α-SnSe / r2SCAN0 / isotropic shear modulus: 17.2 GPa / isotropic Young's modulus: 41.4 GPa / isotropic Poisson's ratio: 0.206 / elastic constant C11: 37.5 GPa / elastic constant C12: 9.3 GPa / elastic constant C13: 9.0 GPa; vs experimental value: shear modulus = 9.7 GPa (ultrasonic pulse echo), Young's modulus = 26.4 GPa (ultrasonic pulse echo), Poisson's ratio = 0.37 (ultrasonic pulse echo)
tetragonal Cl3 Cs1 In1 [I4/m, #87] / revPBE+D3 / lattice constant a: 17.195 Å / lattice constant c: 11.171 Å
rock-salt SmTe [Fm-3m], 4f electrons in the valence / r2SCANh / magnetic moment: 3.00 μB per atom
AuCu3-type YPd3 / LAK / volume: 18.5 Å³ per atom; vs experimental value: volume = 16.89 Å³/atom (diffraction)
V2AlC MAX phase [P63/mmc, #194] / rVV10 / elastic constant C33: 324 GPa / elastic constant C44: 149 GPa / elastic constant C66: 126 GPa
cubic Cd1 Cu3 O12 Ti4 [Im-3, #204] / revPBE+D3 / formation energy: -1.96 eV per atom
Pb [Fm-3m] / BEEF-vdW / volume: 33.2 Å³ per atom; vs experimental value: volume = 30.32 Å³/atom (diffraction)
As1 In1, at the r2SCAN+rVV10 geometry / G0W0@r2SCAN / calculated least direct gap: 0.34 eV; vs experimental value: band gap = 0.35 eV (bulk)
honeycomb Na2IrO3 / PBE (remark: in its own antiferromagnetic order) / magnetic moment: 0.00 μB per atom
stibnite Sb2S3 / PBE / elastic constant C33: 33.3 GPa / elastic constant C44: 22.3 GPa / elastic constant C66: 1.1 GPa
orthorhombic Ag1 K2 S4 V1 [Fddd, #70], at the r2SCAN+rVV10 geometry / r2SCAN0 / calculated least direct gap: 3.29 eV
sillenite-type Bi12GeO20 / HSE06 / electronic permittivity: 5.26